First-principles data

CaZnO2 [P-4m2] ((001) plane strained biaxially by +1.5%, remaining dimensions unchanged) was studied in GGA-PBEsol, where its lowest zone-center optical phonon frequency (negative if imaginary) equals 179.2 1/cm. ZrWMo4N6 [P3m1] (+2.4% uniaxial strain along [1-100], other dimensions held) was studied in GGA-PBEsol, where its density of states within about 0.4 eV of the Fermi energy equals 0.428 states/eV per atom, its E_strained − E_unstrained equals 9.795 meV atom⁻¹ and its σ (uniaxial, tension positive) equals 12.97 GPa. Sc5AlN6 [C2/m] was studied in HSE, where its calculated bandgap equals 1.12 eV. Within GGA-PBEsol, trigonal tellurium [P3121] ((0001) biaxial strain, ε = -1%) is found to have an E_strained − E_unstrained of 1.183 meV atom⁻¹ and an average in-plane normal stress (+ tensile, − compressive) of -0.457 GPa. Zr2TiNbC2Si2 [Pmm2] ((010) biaxial strain, ε = -0.8%) was studied in MS2, where its density of states within about 0.2 eV of the Fermi energy equals 0.464 states/eV per atom. Ni3Sn2Sb2 [Cm] ((001) biaxial strain, ε = -0.8%) was studied in GGA-PBEsol, where its density of states within about 0.2 eV of the Fermi energy equals 0.403 states/eV per atom, its E_strained − E_unstrained equals 1.363 meV atom⁻¹ and its average in-plane normal stress (+ tensile, − compressive) equals -1.498 GPa. Within r²SCAN, Pb6S5Se [P-6m2] is found to have a ρ of 6.233 g/cm3, an average nearest-neighbour interatomic distance of 2.916 Å, an a of 5.051 Å, a unit-cell parameter c of 17.87 Å and a ⟨d_NN⟩ (Pb site, 4-fold coordination) of 2.927 Å. GeBi2Te4 [I-4m2] was studied in r²SCAN (remark: doubtful: it includes the strain energy of another functional's geometry), where its formation energy equals -0.05 eV atom⁻¹. Experiment gives GeBi2Te4 (R-3m) a formation enthalpy of -149.8 kJ/mol (powder, 298 K, EMF of concentration cells). Within PET-MAD-S 1.6+D3(BJ) (machine-learned potential), silver(I) nitrite [Imm2] is found to have an average volume per atom of 13.0 Å3/atom. Measurements on it find a volume of 14.10 Å³/atom (diffraction). Within r2SCAN+D4, Li5BiO [F-43m] (under an applied pressure of 4 GPa) is found to have a calculated lowest direct band-gap energy E_dir of 0.889 eV. C [R-3] was studied in PET-OMat-S (machine-learned potential), where its C44 equals 451.6 GPa, its Poisson's ratio (Hill) equals 0.037, its empirically estimated Vickers hardness equals 71.21 GPa, its aggregate compressional wave velocity V_P equals 16.70 km/s, its transverse sound velocity v_t of the polycrystalline aggregate equals 11.58 km/s and its Debye temperature from elastic constants equals 2102 K. In experiments on C (diamond, Fd-3m), the Poisson's ratio is 0.07 (298 K), the Knoop hardness is 8000 kgf/mm² (natural), the longitudinal speed of sound is 18299 m/s, the transverse speed of sound is 12.8 km/s and the Debye temperature is 1860 K (approximate). Within PET-OMat-S (machine-learned potential), Ti2NbVO8 [Immm] is found to have an arithmetic mean of the Voigt and Reuss shear moduli of 89.02 GPa and an isotropic Young's modulus in the Voigt–Reuss–Hill (VRH) scheme of 232.4 GPa. Mg2SnSiO6 [R3] was studied in GGA-PBE, where its B_0 equals 157 GPa. PbSi3C2Ge2 [Pmm2] was studied in PW91, where its density of states within about 0.2 eV of the Fermi energy equals 0.190 states/eV per atom. Within LDA, SiGe5N8 [Pm] is found to have a CBM effective mass of 0.31 mₑ. Within GGA-PBEsol, In3P2As [Imm2] is found to have a transverse sound velocity v_t of the polycrystalline aggregate of 2.447 km/s and a Debye temperature from elastic constants of 273.4 K. Se [P3121] was studied in PBE+D3(BJ), where its average volume per atom equals 24.4 Å3/atom. Experiment gives Se (P3121) a volume of 26.10 Å³/atom (diffraction). Within r²SCAN, potassium niobium oxide [P4mm] (remark: doubtful) is found to have a CBM effective mass of 0.44 mₑ. Within GGA-PBEsol, MgZnO2 [Pmc21] (+0.8% uniaxial strain along [100]) is found to have an average volume per atom of 11.9 Å3/atom. A free-standing 2D crystal of Sb2Te2S was studied in GGA-PBE, where its CBM depth below vacuum equals 4.30 eV. Within GGA-PBE, GaBP2 [R3m] is found to have a calculated bandgap of 0.40 eV. Within PET-OMat-S (machine-learned potential), GaPSe4 [I-4] ((001) biaxial strain, ε = -2.4%) is found to have an average volume per atom of 27.5 Å3/atom. Within GLLB-SC, CdZn2Te3 [C2221] ((100) plane strained biaxially by +2.25%, remaining dimensions unchanged) is found to have a hole conductivity effective mass (directional harmonic mean) of 0.229 mₑ. Sn2S3Se [P21/m] was studied in PBE0@PBE, where its calculated lowest direct band-gap energy E_dir equals 2.373 eV. GeSi3O8 [P312] (P312 atomic arrangement with 50% mixed pairs) was studied in GGA-PBE (remark: doubtful: it includes the strain energy of another functional's geometry), where its formation energy equals -2.46 eV atom⁻¹. cubic BAs [F-43m] was studied in GGA-PBEsol, where its calculated lowest direct band-gap energy E_dir equals 3.216 eV. When it is measured, the smallest direct gap is 4.12 eV (zinc blende, 300 K, spectroscopic ellipsometry). Within GGA-PBEsol, CSi2 [P3m1] is found to have a ρ of 2.983 g/cm3, an average nearest-neighbour interatomic distance of 1.961 Å, an a of 3.190 Å, a unit-cell parameter c of 8.610 Å and a ⟨d_NN⟩ (C site, 4-fold coordination) of 1.923 Å. diamond cubic elemental silicon was studied in LAK, where its average volume per atom equals 20.4 Å3/atom. As measured, it has a volume of 20.02 Å³/atom (diffraction). Within GFN1-xTB (tight binding), WSi3C4 [P3m1] (remark: doubtful: the cell is unstable against strain in DFT) is found to have a C44 of 68.14 GPa, a Poisson's ratio (Hill) of 0.307, an aggregate compressional wave velocity V_P of 7.338 km/s, a transverse sound velocity v_t of the polycrystalline aggregate of 3.870 km/s and a Debye temperature from elastic constants of 564.8 K. AuScF4 [Cmmm] (at 1 GPa) was studied in PET-OMat-S (machine-learned potential), where its average volume per atom equals 16.9 Å3/atom. Within PBE+D4, AuCu2I3 [P3m1] (+2.4% axial strain in the [11-20] direction) is found to have a CBM effective mass of 0.10 mₑ. Within optB86b-vdW, TiZr2NbSi4 [Pmmm] (remark: doubtful: it includes the strain energy of another functional's geometry) is found to have a formation energy of -0.49 eV atom⁻¹.